At the r²SCAN level, a (1 0 0)-oriented D022 VNi3 surface (space group #139) (3.5 Å thick film) shows a work function of 4.87 eV. According to GGA-PBEsol, the (110) surface of YInN2 (space group P4/mmm) (4.8 Å film) has a work function of 3.63 eV. According to GGA-PBE, a (1 1 0)-oriented Fe2Ni surface (space group #139) (3.5 Å thick film) has a work function of 4.45 eV. At the r²SCAN level, a (0 1 0)-oriented Pt2GeSi surface (space group #26) (6.1 Å thick film) shows a work function of 4.80 eV. According to r²SCAN, a (111) film of Sn (about 8 Å thick, with Sb for the outermost Sn) has a work function of 4.60 eV. At the PBE+U level, a (11-20)-oriented delafossite PtCoO2 surface (4.2 Å thick film) shows a work function of 4.52 eV. At the GGA-PBE level, a (1 0 0)-oriented TaWO4 surface (space group #65) (10.5 Å thick film) shows a work function of 4.03 eV. At the GGA-PBE level, a (1 1 0)-oriented Zr2OsCu surface (space group #123) (9.2 Å thick film) shows a work function of 3.96 eV. According to GGA-PBEsol, a (100) thin film of CaPd2As2 (thickness t ≈ 9 Å (ordered-cell indices), Si substitution at the outermost As sites) has a work function of 4.14 eV. At the DFT-LDA level, a sheet of ScGe2SbSe5 (space group P3m1) (2 layers) (remark: doubtful) shows a work function of 4.31 eV. At the r²SCAN level, the (100) surface of CoPdGe (space group P4/nmm) (8.9 Å film) (remark: doubtful) shows a work function of 4.56 eV. At the GGA-PBE level, a (0 0 1)-oriented FeSi-type CoSi surface (8.8 Å thick film) shows a work function of 4.50 eV. When CoSi (P213) is measured, the work function is 4.87 eV (polycrystal). At the r²SCAN level, a (010) thin film of Fe2Co (approx. thickness: 8 Å, orientation: {110} (parent cubic basis)) shows a work function of 4.96 eV. According to r²SCAN, a (11-20) film of ScB2 (about 11 Å thick) has a work function of 3.77 eV. According to PBE+D3(BJ), a nanosheet of PdTa2S3Se3 (space group #8) (1-layer slab) (remark: doubtful) has a work function of 5.32 eV. At the r²SCAN level, a (1 1 0)-oriented MnFe2Co surface (space group #99) (7.9 Å thick film) (remark: doubtful) shows a work function of 4.78 eV. According to GGA-PBE, a (11-20)-oriented Ni2AsBi surface (space group #187) (5.7 Å thick film) has a work function of 4.52 eV. At the GGA-PBEsol level, a (1 0 0)-oriented Sc4AlN5 surface (space group #12) (9.0 Å thick film) shows a work function of 3.40 eV. According to GGA-PBE, a (1 0 0)-oriented HfZrCN surface (space group #31) (8.1 Å thick film) has a work function of 3.54 eV. At the optB86b-vdW level, the (100) surface of B3Sb2As (space group Imm2) (5.4 Å film) shows a work function of 5.35 eV. At the vdW-DF-C09 level, a (1 1 0)-oriented Fe2CoNi surface (space group #123) (5.1 Å thick film) shows a work function of 4.59 eV. At the GGA-PBE level, the (001) surface of BaSi (space group Cmcm) (4.1 Å film) shows a work function of 2.22 eV. According to GGA-PBE, Ag substituting for Sn (site 2 of 2) in a sheet of CdSn3O4 (16.7% Ag) (remark: doubtful) has a work function of 4.90 eV. According to r²SCAN, a (1 1 1)-oriented NiSi2 surface (space group #225) (15.7 Å thick film) has a work function of 4.71 eV. In the lab, NiSi2 (Fm-3m) shows a work function of 5.03 eV. According to WC, a (0 0 1)-oriented Pt2Mo-type VNi2 surface (7.5 Å thick film) has a work function of 4.47 eV. At the GGA-PBEsol level, a nanosheet of VSnSe3S shows a work function of 5.40 eV. According to GGA-PBE, the (010) surface of GeSi3C (space group Cm) (5.3 Å film) has a work function of 4.66 eV. According to GGA-PBE, a nanosheet of C (space group #166) (2-layer stack) has a work function of 4.45 eV. As measured, C (graphene, P63/mmc) has a work function of 4.34 eV (monolayer, film). According to DFT-LDA, a nanosheet of TiS2 (space group #164) (2-layer stack) has a work function of 6.09 eV. At the GGA-PBE level, a (001) thin film of NiAl2 (approximately 12 Å in thickness, {001}-oriented in the parent tetragonal frame, indium in place of the outermost aluminum) shows a work function of 4.49 eV. At the GGA-PBEsol level, the (0001) surface of corundum V2O3 (space group R-3c) (4.7 Å film) shows a work function of 3.23 eV. In experiments on V2O3 (R-3c), the work function is 4.9 eV (average for clean surface). According to GGA-PBEsol, a (0 0 1)-oriented FeSi-type OsSi surface (7.1 Å thick film) has a work function of 4.93 eV.